Calculated properties

formula  symmetry  system  functional  remark  result  measured
magnesium tin arsenide (Mg2Sn2As3)  R3m, #160  (11-20) face, 10.1 Å thick  LDA  doubtful: it includes the strain energy of another functional's geometry  E_surf 0.54 J/m^2  -
In3Sb3SeTe4S4  Cm, #8  -  PBE+D3(BJ)  -  avg. distance from Te to its 3 NNs 2.938 Å; avg. distance from S to its 3 NNs 2.728 Å  -
rubidium lanthanum fluoride (RbLaF4)  R-3m, #166  (11-20) face, 6.2 Å thick  PBEsol+D3(BJ)  -  VBM depth below vacuum 6.67 eV  -
zinc indium sulfide (ZnIn2S4)  -  Bi substitutional on Zn in a sheet, +1.2% in-plane biaxial strain, 1 in 4 substituted  PBE+D3(BJ)  -  calculated HOMO-LUMO energy gap ΔE_HL 0.000 eV  -
Sn2GeSe6  P-31m, #162  nanosheet, N = 2 layers  r2SCAN+D3(BJ)  -  electron affinity 5.45 eV  -
NaTaO3  R3c  -  PBE  -  E_f -2.79 eV per atom  NaTaO3 (orthorhombic perovskite, Pnma): formation enthalpy = -2.856 eV/atom (powder, 298 K, oxide melt solution calorimetry with thermochemical cycle)
Pt2GeSi  Pm  Al substituting for Si (next to 2 Ge and 6 Pt), 12.5% Al  r²SCAN  -  density of states within about 0.4 eV of the Fermi energy 0.236 states/eV per atom  -
BiSbSeTe2  R3m, #160  Pb substitutional on Sb, 1 in every 7 substituted  PBE+D3(BJ)  -  substitution energy E_sub -0.05 eV  -
InGa5Te5Se  Cm  -  MACE-MPA-0+D3(BJ) (machine-learned potential)  -  incompressibility 28 GPa  -
TlSe-type InTe  -  Br substitutional on Te, Br doping level: 25%  PBE  -  lattice parameter a 8.501 Å; lattice constant c 7.450 Å; average of the 2 shortest interatomic distances from the doping site 2.899 Å; atomic volume change ΔΩ/Ω_0 -0.029 %  -
zirconium tin sulfide (ZrSn2S6)  C2/m, #12  nanosheet, N = 2 layers  r2SCAN+D3(BJ)  -  electron affinity 5.65 eV  -
Zr2CN  P4/mmm  (110) surface, 4.7 Å film  PBE  -  electron work function 2.66 eV  -
tungsten molybdenum nitride (WMoN2)  P3m1, #156  -  SevenNet-l3i5 (machine-learned potential)  without LO-TO splitting  highest optical phonon frequency at Γ 695 cm⁻¹  -
La2TaNbO8  P2  -  TPSS  -  conduction-band effective mass 2.26 m₀  -
GeSi2C2Sn  Cm, #8  -  PBE  -  density of states within about 0.4 eV of the Fermi energy 0.177 states/eV per atom  -
niobium molybdenum nitride (NbMoN2)  P63/mmc, #194  Pb substitutional on Nb, 1 in every 8 substituted  PBE  -  substitution energy E_sub 5.43 eV  -